[PET-MAD-S 1.6 (machine-learned potential)] B4P2AsSb (P-4m2, tetragonal): bulk elastic modulus = 142 GPa
[RS-DDH] Bi3SbO4F4 (Cm, monoclinic): calculated energy gap = 4.72 eV
[DFT-r2SCAN] InGa2B2As5 (R3m, rhombohedral): density = 5.364 g/cm³, ⟨d_NN⟩ = 2.251 Å, lattice parameter along the a axis = 3.821 Å, c = 47.79 Å, average As-site bond length (first coordination sphere) = 2.302 Å
[DFT-HSE06] Sn4Se3S (Cm, monoclinic): calculated energy gap = 0.62 eV; vs measured: Sn4Se3S (alloy, Pnma): band gap = 0.99 eV (77 K)
[DFT-PBEsol] Bi2O2Se (I4/mmm, tetragonal), uniaxially strained by +0.5% along [001]: lattice parameter along the a axis = 3.871 Å, c = 12.21 Å, density = 9.603 g/cm³, ⟨d_NN⟩ = 2.506 Å, smallest first-neighbour distance of selenium = 3.265 Å, first-shell Se bond distance (max.) = 3.871 Å; vs measured: unstrained Bi2O2Se (tetragonal layered, I4/mmm): a = 3.88, c = 12.16 Å
[DFT-r2SCAN] scheelite LuNbO4, biaxially strained by +0.5% in the (001) plane: lowest q = 0 optical phonon frequency ν_opt (minus sign if imaginary) = 108.2 cm⁻¹, ⟨ε_∞⟩ = 4.579, isotropically averaged refractive index n(λ → ∞) = 2.140, birefringence (n_e − n_o) = -0.082
[BEEF-vdW] TiAlC2 (P4/mmm), on the lattice of HfAlC2: calculated energy gap = 0.00 eV
[DFT-PBEsol] Sc3S2 (R-3m), +2.4% uniaxial strain along [0001]: phonon contribution to the basal-plane electrical resistivity at 300 K = 101.8 μΩ cm, phonon-induced electrical resistivity in the c direction at 300 K = 65.58 μΩ cm, total EPC strength λ = 0.397, mean free path l_e of conduction electrons at 300 K = 2.606 nm
[mTASK] Cd2Zn (C2/m) (remark: doubtful): average electron speed at the Fermi level = 15.02 10⁵ m/s
[HSE12] HgCd3STe3 (P3m1, trigonal), constrained to the HgZn3STe3 lattice: calculated lowest direct bandgap = 1.079 eV
[PET-OMat-S (machine-learned potential)] In3Al4P4As3 (R3m, rhombohedral) (remark: without LO-TO splitting): highest phonon wavenumber at q = 0 (without LO–TO splitting) = 435 cm⁻¹
[DFT-HSE06] intermetallic LiHfPtTl (F-43m, cubic): C44 = 97.00 GPa, Poisson's ratio (Voigt–Reuss–Hill average) = 0.301, polycrystalline longitudinal sound velocity = 3.982 km s⁻¹, transverse sound velocity v_t of the polycrystalline aggregate = 2.124 km s⁻¹, Debye temperature (elastic) = 274.1 K
[optB88-vdW] Al8NP7 (P-4m2) (remark: doubtful: it includes the strain energy of another functional's geometry): ΔH_f = -0.79 eV atom⁻¹
[DFT-HSE06] intermetallic YZn3Ga4 (P4/mmm, tetragonal): ΔH_f = -0.26 eV atom⁻¹
[DFT-PBEsol] zinc arsenide ZnAs (Pbca, orthorhombic), uniaxially strained by -1.6% along [010]: ΔE vs. the undeformed cell = 1.761 meV atom⁻¹, σ_uniaxial (tensile > 0) = -1.851 GPa
[DFT-HSE06] ZnAl2GeN4 (Pm, monoclinic): volume per atom = 10.9 Å³ per atom
[DFT-HSE06] intermetallic Sc2Ru3Ir (R-3m, rhombohedral): volume per atom = 16.1 Å³ per atom
[DFT-r2SCAN] cadmium mercury telluride Cd3HgTe4 (Pmm2, orthorhombic): lowest q = 0 optical phonon frequency ν_opt (minus sign if imaginary) = 22.52 cm⁻¹
[DFT-r2SCAN] Ca2SrZr2O7 (I4/mmm): lowest q = 0 optical phonon frequency ν_opt (minus sign if imaginary) = -119.8 cm⁻¹, ⟨ε_∞⟩ = 4.010, isotropically averaged refractive index n(λ → ∞) = 2.003, birefringence (n_e − n_o) = 0.033
[PET-OMat-S+D3(BJ) (machine-learned potential)] MgVO3 (Cmcm): volume per atom = 14.2 Å³ per atom; vs measured: MgVO3 (Cmmm): volume = 13.88 Å³/atom (diffraction)
[mBEEF] KInH2F4 (I422, tetragonal): ΔH_f = -2.03 eV atom⁻¹
[DFT-PBEsol] palladium telluride PdTe5 (P2/m, monoclinic), +1.8% [100]/[010] shear strain (remark: without LO-TO splitting): highest phonon wavenumber at q = 0 (without LO–TO splitting) = 178 cm⁻¹
[DFT-r2SCAN] intermetallic HfTiTa8Mo2 (P-1, triclinic): bulk elastic modulus = 188 GPa
[MACE-MPA-0 (machine-learned potential)] cadmium mercury zinc telluride CdHg2ZnTe4 (Pmm2, orthorhombic): volume per atom = 35.0 Å³ per atom